## SnGe6C (space group P3m1), [0001] axis strained uniaxially by +3%
PET-MAD-S 1.6 (machine-learned potential) results
volume: 21.5 Å³/atom

## dhcp silver
GFN1-xTB (tight binding) results
remark: without LO-TO splitting
highest zone-center phonon: 165 cm-1

## wurtzite indium phosphide (space group P6_3mc)
DFT-PBEsol results
formation energy: -0.20 eV/atom
experimental value: InP (F-43m): formation enthalpy -75 kJ/mol (298 K, thermochemical tables)

## MnVO2S2 (space group Pm), external pressure of 8 GPa
PW91 results
magnetic moment: 0.65 μB/atom

## Ti (space group Fm-3m)
DFT-PBEsol results
volume: 16.6 Å³/atom
experimental value: Ti (P63/mmc): volume 17.66 Å³/atom (diffraction)

## Al2B4N3P3 (space group Amm2)
PET-OMAD-S+D3(BJ) (machine-learned potential) results
formation energy: -0.28 eV/atom

## α-alane (AlH3), (10-10) biaxial strain, ε = -0.75%
DFT-PBEsol results
lowest optical phonon at the zone centre (negative if imaginary): 287.6 cm⁻¹
mean electronic relative permittivity: 5.091
long-wavelength refractive index (mean over directions): 2.256

## Ba4CaSn5O15 (space group P4/mmm)
LAK results
remark: doubtful: it includes the strain energy of another functional's geometry
formation energy: -2.50 eV/atom

## Sc2S2Se (space group P-3m1)
PET-OMat-S+D3(BJ) (machine-learned potential) results
bulk modulus: 33 GPa

## Mn2CoNi (space group Pmmm)
PW91 results
remark: not the ground state
density of states within about 0.2 eV of the Fermi level: 1.284 states/eV per atom
spin polarisation near the Fermi level: 46.44 %
largest spin moment on one atom: 1.204 μB

## Pu2C3-type lutetium sesquicarbide (space group I-43d)
DFT-PBE results
theoretical band gap: 0.00 eV
experimental value: band gap 0 eV (Pu2C3 type, a metal, no gap)

## Ga2TeSe (space group P-6m2), P-6m2-ordered, unlike-pair fraction 30%
PBE+D3(BJ) results
lattice constant a: 3.935 Å
lattice constant c: 16.28 Å
density: 5.264 g/cm³
mean distance to the nearest neighbour: 2.517 Å

## Cs2AuMnCl6 (space group P-3m1)
DFT-PBEsol results
magnetic moment: 0.41 μB/atom

## indium monoselenide (InSe), 2D sheet, strained +0.75% along both in-plane axes
TPSS results
ionization potential: 5.98 eV

## WMo (space group Cmmm), +2% biaxial strain in the (001) plane
DFT-PBE results
remark: doubtful: the k-mesh, or the interpolation on it, may be too coarse
density of states within about 0.2 eV of the Fermi level: 0.542 states/eV per atom

## PbHgS2 (space group R-3m), external pressure of 8 GPa
PET-OMAD-S (machine-learned potential) results
lowest optical phonon at the zone centre (negative if imaginary): 73.95 cm⁻¹

## AuHgPbAs2 (space group Cm)
DFT-PBEsol results
formation energy: 0.03 eV/atom

## WReSe2Te2 (space group P-6m2)
rev-vdW-DF2 results
formation energy: -0.06 eV/atom

## GeSiO4 (space group I-4m2)
DFT-PBE results
mean electronic relative permittivity: 3.590

## MgZnO2 (space group P-4m2)
DFT-PBE results
lattice constant a: 3.284 Å
lattice constant c: 4.550 Å
density: 4.117 g/cm³
mean distance to the nearest neighbour: 1.991 Å

## SnZnSSe, 2D sheet, in-plane uniaxial ε = +2%, ⊥ shortest lattice translation
DFT-PBEsol results
lattice constant a: 3.903 Å
lattice constant b: 4.684 Å
mean distance to the nearest neighbour: 2.399 Å
height between the outermost atoms: 2.606 Å
shortest distance from S to its first shell of neighbours: 2.278 Å
longest distance from S to its first shell of neighbours: 2.278 Å

## CdZn3S3Se (space group P3m1), (0001) biaxial strain, ε = +3%
PET-OMat-S (machine-learned potential) results
lowest optical phonon at the zone centre (negative if imaginary): 42.45 cm⁻¹

## Ga2PSb (space group F-43m)
PET-MAD-S 1.6 (machine-learned potential) results
formation energy: -0.29 eV/atom

## SnS, sheet, +3% biaxial strain in its plane
DFT-r2SCAN results
remark: doubtful: it relaxed to a cell whose proportions differ from the given one's by over 8%
electron affinity: 3.03 eV